Calculated properties

At the r2SCAN meta-GGA level, CHf4P5Zr2 (Cm, No. 8) shows a mean distance d_avg of the 6 nearest atoms from the P site of 2.626 Å.
According to HSE06@PBE, F4KMgNa (I4mm, No. 107) (-3.6% biaxial strain parallel to (001), zero out-of-plane strain) has a theoretical smallest valence-to-conduction band gap at the same k-point of 8.926 eV.
According to r2SCAN meta-GGA, orthorhombic CMo2 has a DOS within ~0.4 eV of EF of 0.543 states/eV per atom.
At the r2SCAN+rVV10 level, CdTe (P3m1, No. 156) (remark: doubtful: it includes the strain energy of another functional's geometry) shows a formation energy per atom of -0.19 eV/atom. In the lab, CdTe (cubic, F-43m) shows a formation enthalpy of -100.8 kJ/mol (298 K).
At the GGA-PBEsol level, CsBa (C2/m) (-0.5% uniaxial strain along [010]) shows a maximum first-shell bond length around cesium of 5.143 Å and an avg. transverse strain εT of 0.137 %.
At the CHGNet 0.3.0 (machine-learned potential) level, hexagonal NW (P-6m2, No. 187) ((11-20) biaxial strain, ε = -1.5%) shows an average volume per atom of 10.3 Å^3/atom. Measurements on unstrained NW (P-6m2) find a volume of 10.23 Å³/atom (diffraction).
According to PET-OMat-S (machine-learned potential), Ag3Rb5 (P3m1, No. 156) has an average volume per atom of 59.0 Å^3/atom.
According to GGA-PBEsol, bcc Ta has a unit cell dimension a of 3.284 Å, a crystallographic density Dx of 16.96 g/cc, a mean nearest-neighbour distance of 2.844 Å and a shortest distance between tantalum and a neighbouring atom of 2.844 Å. In the lab, Ta (Im-3m) shows a = 3.306 Å (bcc, 293 K) and a density of 16600 kg/m³ (at STP).
At the r2SCAN meta-GGA level, Sn3PtSe8 (P-3m1) (remark: doubtful: it includes the strain energy of another functional's geometry) shows a formation energy per atom of -0.41 eV/atom.
At the RPBE+SOC level, rock-salt TiN (Fm-3m) shows a formation energy per atom of -1.52 eV/atom. Experiment gives it a formation enthalpy of -332.2 kJ/mol (rock-salt, 298 K).
At the GGA-PBE level, CaHfP4Pd4 (C2/m, No. 12) (+2% [010] uniaxial strain, lateral dimensions fixed) shows a mean nearest-neighbour distance of 2.433 Å, a smallest first-neighbour distance of palladium of 2.350 Å and a maximum first-shell bond length around palladium of 3.044 Å.
At the GGA-PBEsol level, MoO9W2 (Cmmm, No. 65) shows a wavenumber of the lowest-lying optical phonon at the Brillouin zone centre (negative if imaginary) of -397.2 cm-1.
At the GGA-PBE level, Bi2O2Se (I4/mmm, No. 139) (+0.75% strain applied along the [001] axis) shows a theoretical band gap of 0.41 eV.
At the GFN1-xTB (tight binding) level, rock-salt AlP (Fm-3m, No. 225) shows a compression modulus of 87 GPa. Experiment gives AlP (F-43m) a bulk modulus of 95 GPa.
At the GGA-PBEsol level, Al2BaO6Sn (R32, No. 155) (remark: doubtful: the gap is so narrow that the bands may be inverted) shows a harmonic mean of the directional hole effective masses of 1.127 m_e.
According to GGA-PBEsol, ReTe4W (P-6m2, No. 187) (at 0.5 gigapascals) has a net magnetization of 0.09 Bohr magnetons per atom.
At the PBEsol+U level, Cd2GeMgO4 (P3m1, No. 156) shows a theoretical band gap of 0.00 eV.
At the GGA-PBEsol level, C4Si3Sn (R3m, No. 160) shows an average volume per atom of 12.5 Å^3/atom.
According to GFN1-xTB (tight binding), fluorite-type CoSi2 (Fm-3m) (remark: without LO-TO splitting) has a maximum zone-center phonon frequency (no LO-TO splitting) of 336 cm-1.
At the GGA-PBE level, Al3As4B (Pm, No. 6) shows a crystallographic density Dx of 3.865 g/cc, a mean nearest-neighbour distance of 2.295 Å, a unit cell dimension a of 6.417 Å, a lattice constant b of 3.863 Å, a lattice parameter c of 6.784 Å and a β angle of the conventional unit cell of 90.03 °.
According to MACE-MPA-0 (machine-learned potential), LiZnF3 (Cmcm) (at 8 GPa) has an average volume per atom of 9.7 Å^3/atom.
According to WC, SnPtS4 (P-3m1) has a harmonic mean of the directional hole effective masses of 1.293 m_e.
At the revPBE level, GeSn (Imm2, No. 44) (+3.6% [010] uniaxial strain, lateral dimensions fixed) shows a DOS within ~0.2 eV of EF of 0.120 states/eV per atom, a total energy per atom referenced to zero strain of 10.13 meV per atom and a uniaxial stress σ (positive in tension) of 2.589 GPa.
According to GW (G0W0@PBEsol), 2H-CSi (P63mc, No. 186) ((10-10) biaxial strain, ε = -1.5%) has a theoretical smallest valence-to-conduction band gap at the same k-point of 4.926 eV. In experiments on unstrained CSi (3C, F-43m), the smallest direct gap is 6.0 eV (298 K).
At the HSE06@PBE level, Al5GaN6 (P31m, No. 157) ((11-20) biaxial strain, ε = +1%) shows a theoretical band gap of 4.84 eV.
At the GGA-PBE level, Bi2MgO6Sn (Cm, No. 8) shows an average volume per atom of 14.5 Å^3/atom.
At the GGA-PBE level, GeMoSi (I4mm, No. 107) (+3% biaxial strain parallel to (001), zero out-of-plane strain) (remark: doubtful) shows a DOS within ~0.2 eV of EF of 0.137 states/eV per atom.
At the SevenNet-0 (machine-learned potential) level, AlLa2O6Sc (R-3, No. 148) ((0001) biaxial strain, ε = -1.6%) shows a total energy per atom referenced to zero strain of 6.513 meV per atom and a mean in-plane normal stress in the tension-positive convention of -5.317 GPa.
At the GGA-PBEsol level, AgCoInPd (F-43m, No. 216) (at 4 gigapascals) shows a unit cell dimension a of 6.223 Å, a crystallographic density Dx of 10.69 g/cc and a mean nearest-neighbour distance of 2.695 Å.
According to r2SCAN meta-GGA, IrCo2NiAl4 (Pmmm) (-1.5% biaxial strain in the (001) plane) has a net magnetization of 0.15 Bohr magnetons per atom.
At the PET-MAD-S 1.6 (machine-learned potential) level, BiGaSe2Te (R3m, No. 160) (remark: doubtful: it includes the strain energy of another functional's geometry) shows a formation energy per atom of -0.35 eV/atom.
At the rSCAN level, t-HfO2 ((001) biaxial strain, ε = +3%) shows a total energy per atom referenced to zero strain of 36.07 meV per atom and a mean in-plane normal stress in the tension-positive convention of 17.30 GPa.